DFT results

r²SCAN+rVV10 predicts that NaPSn [P6_3mc] has a highest lattice vibrational frequency of 326 cm-1, an average phonon frequency of 166 cm-1, a Debye temperature ΘD based on the mean phonon frequency ⟨ω⟩ of 319 K, a widest phononic band gap of 70 cm-1, a phonon zero-point energy EZP of 30.9 meV per atom and a mass-specific isochoric heat capacity at 298 K of 0.405 J/(g K).
r²SCAN+rVV10 gives La3AuGeSe7 [P63] a highest lattice vibrational frequency of 303 cm-1, a highest long-wavelength LO phonon frequency ωLO of 303 cm-1, an average phonon frequency of 132 cm-1, a Debye temperature ΘD based on the mean phonon frequency ⟨ω⟩ of 252 K, a widest phononic band gap of 54 cm-1 and a phonon zero-point energy EZP of 24.5 meV per atom.
r²SCAN+rVV10 gives Al2BaS6Sn [C2/c] a highest lattice vibrational frequency of 509 cm-1, a highest long-wavelength LO phonon frequency ωLO of 509 cm-1, an average phonon frequency of 231 cm-1, a Debye temperature ΘD based on the mean phonon frequency ⟨ω⟩ of 443 K, a widest phononic band gap of 36 cm-1 and a phonon zero-point energy EZP of 42.9 meV per atom.
r2SCAN meta-GGA predicts that NbPt [Pmma] has a highest lattice vibrational frequency of 261 cm-1, an average phonon frequency of 147 cm-1, a Debye temperature ΘD based on the mean phonon frequency ⟨ω⟩ of 283 K, a widest phononic band gap of 0 cm-1, a phonon zero-point energy EZP of 27.4 meV per atom and a mass-specific isochoric heat capacity at 298 K of 0.166 J/(g K).
r²SCAN+rVV10 gives ordered Rb0.5Li0.5Cl [Cmcm] a highest lattice vibrational frequency of 425 cm-1, a highest long-wavelength LO phonon frequency ωLO of 425 cm-1, an average phonon frequency of 168 cm-1, a Debye temperature ΘD based on the mean phonon frequency ⟨ω⟩ of 322 K, a widest phononic band gap of 87 cm-1 and a phonon zero-point energy EZP of 31.3 meV per atom.
r2SCAN meta-GGA predicts that BaCaCuO3 [C2/m] has a highest lattice vibrational frequency of 568 cm-1, a highest long-wavelength LO phonon frequency ωLO of 568 cm-1, an average phonon frequency of 263 cm-1, a Debye temperature ΘD based on the mean phonon frequency ⟨ω⟩ of 504 K, a widest phononic band gap of 0 cm-1 and a phonon zero-point energy EZP of 48.9 meV per atom.
As measured, NbC0.5 (alloy, rhombic) has a Debye temperature of 662 K (calorimetric). r2SCAN meta-GGA predicts that Nb2C [Pnma] has a highest lattice vibrational frequency of 671 cm-1, an average phonon frequency of 338 cm-1, a Debye temperature ΘD based on the mean phonon frequency ⟨ω⟩ of 648 K, a widest phononic band gap of 260 cm-1, a phonon zero-point energy EZP of 62.8 meV per atom and a mass-specific isochoric heat capacity at 298 K of 0.296 J/(g K).
r2SCAN meta-GGA gives Ba2Gd2Si4O13 [C2/c] a highest lattice vibrational frequency of 1085 cm-1, a highest long-wavelength LO phonon frequency ωLO of 1085 cm-1, an average phonon frequency of 432 cm-1, a Debye temperature ΘD based on the mean phonon frequency ⟨ω⟩ of 828 K, a widest phononic band gap of 108 cm-1 and a phonon zero-point energy EZP of 80.3 meV per atom.
When SiC (3C, F-43m) is measured, the zone-centre LO phonon is 971 cm⁻¹ (single crystal, 298 K, Raman) and the Debye temperature is 1200 K. r2SCAN meta-GGA predicts that SiC [P3m1] has a highest lattice vibrational frequency of 979 cm-1, a highest long-wavelength LO phonon frequency ωLO of 979 cm-1, an average phonon frequency of 602 cm-1, a Debye temperature ΘD based on the mean phonon frequency ⟨ω⟩ of 1155 K, a widest phononic band gap of 105 cm-1 and a phonon zero-point energy EZP of 112.0 meV per atom.
As measured, Ga5Pd (I4/mcm) has a Debye temperature of 304 K (single crystal, calorimetric, T³ term of normal-state heat capacity). r2SCAN meta-GGA predicts that Ga5Pd [I4/mcm] has a highest lattice vibrational frequency of 270 cm-1, an average phonon frequency of 124 cm-1, a Debye temperature ΘD based on the mean phonon frequency ⟨ω⟩ of 238 K, a widest phononic band gap of 45 cm-1, a phonon zero-point energy EZP of 23.0 meV per atom and a mass-specific isochoric heat capacity at 298 K of 0.318 J/(g K).
r2SCAN meta-GGA predicts that CaRhTeO6 [P312] (remark: may be too low, without LO-TO splitting) has a highest lattice vibrational frequency of 706 cm-1.
r2SCAN meta-GGA predicts that CuO4Sr [P-1] has a highest lattice vibrational frequency of 1181 cm-1, an average phonon frequency of 349 cm-1, a Debye temperature ΘD based on the mean phonon frequency ⟨ω⟩ of 670 K, a widest phononic band gap of 418 cm-1, a phonon zero-point energy EZP of 64.9 meV per atom and a mass-specific isochoric heat capacity at 298 K of 0.540 J/(g K).
r2SCAN meta-GGA predicts that gadolinium pyrosilicate (Gd2Si2O7) [Pnma] has a highest lattice vibrational frequency of 1060 cm-1, a highest long-wavelength LO phonon frequency ωLO of 1058 cm-1, an average phonon frequency of 437 cm-1, a Debye temperature ΘD based on the mean phonon frequency ⟨ω⟩ of 839 K, a widest phononic band gap of 190 cm-1 and a phonon zero-point energy EZP of 81.3 meV per atom.
r2SCAN meta-GGA predicts that SrLaGaO4 [I4mm] has a highest lattice vibrational frequency of 755 cm-1, a highest long-wavelength LO phonon frequency ωLO of 697 cm-1, an average phonon frequency of 288 cm-1, a Debye temperature ΘD based on the mean phonon frequency ⟨ω⟩ of 552 K, a widest phononic band gap of 0 cm-1 and a phonon zero-point energy EZP of 53.5 meV per atom.
r2SCAN meta-GGA predicts that MgRuSn4 [I4/mcm] has a highest lattice vibrational frequency of 281 cm-1, an average phonon frequency of 140 cm-1, a Debye temperature ΘD based on the mean phonon frequency ⟨ω⟩ of 268 K, a widest phononic band gap of 38 cm-1, a phonon zero-point energy EZP of 26.0 meV per atom and a mass-specific isochoric heat capacity at 298 K of 0.239 J/(g K).
r2SCAN meta-GGA gives O6ScSnTa [P4_2nm] a highest lattice vibrational frequency of 823 cm-1, an average phonon frequency of 375 cm-1, a Debye temperature ΘD based on the mean phonon frequency ⟨ω⟩ of 719 K, a widest phononic band gap of 24 cm-1, a phonon zero-point energy EZP of 69.7 meV per atom and a mass-specific isochoric heat capacity at 298 K of 0.382 J/(g K).